DFT results

LaCuSe2 (Pmma) by HSE06 hybrid DFT -> average volume per atom 27.5 Å^3/atom; vs measured: LaCuSe2 (P21/c): volume 23.06 Å³/atom (diffraction)
InGe2Te3 (P-3m1) by HSE06 hybrid DFT (remark: doubtful: it includes the strain energy of another functional's geometry) -> formation enthalpy -0.12 eV per atom
HfSeH2 (Pmn21), uniaxial [100] strain of +1% by PET-OMAD-S (machine-learned potential) -> E_strain 0.365 meV atom⁻¹, uniaxial stress (tension positive) 1.123 GPa
HfPd3Zn2 (P4/mmm) by optB86b-vdW -> average DOS within approximately ±0.2 eV of the Fermi level 0.437 states/eV per atom
Sr3AsIBr2 (P4/mmm) by HSEsol -> calculated E_g (direct) 1.884 eV, harmonic mean of the directional hole effective masses 0.367 mₑ, polycrystalline shear modulus in the Voigt-Reuss-Hill approximation 19.78 GPa, Young's modulus (Voigt–Reuss–Hill average) 49.20 GPa, C11 76.65 GPa, C12 7.17 GPa
KRb2Cu3As2 (R-3m) by r2SCAN meta-GGA -> harmonic mean of the directional hole effective masses 1.093 mₑ, ω_max(Γ) of the simulation cell 287.2 cm^-1
Fr2AgGaF6 (Fm-3m), +0.75% biaxial strain in the (111) plane by r2SCAN+D3(BJ)-ATM -> E_strain 0.464 meV atom⁻¹, mean biaxial stress (tension positive) 0.564 GPa
fluorite-type MgH2 by RPA@r2SCAN -> energy relative to the rutile phase 131.8 meV atom⁻¹
CoCu2In2 (P3m1), pressurized to 16 GPa by MACE-MPA-0 (machine-learned potential) -> minimum optical phonon frequency ω_min at the Γ point (imaginary modes negative) 102.8 cm^-1
CrAuSe4 (P2/m) by mBEEF -> magnetization M 0.00 Bohr magnetons per atom
TiO2 (Fd-3m) by r2SCAN meta-GGA -> calculated density 1.825 g/cm3, average nearest-neighbor distance 1.807 angstrom, cell length a 8.346 angstrom, average nearest-neighbor distance at the 4-coordinate Ti site 1.807 angstrom; vs measured: TiO2 (rutile, P42/mnm): density 4.24 g/cm³
TaIrPtAl (R3m), cell parameters taken from TaIrCoAl by AM05 -> average DOS within approximately ±0.4 eV of the Fermi level 0.806 states/eV per atom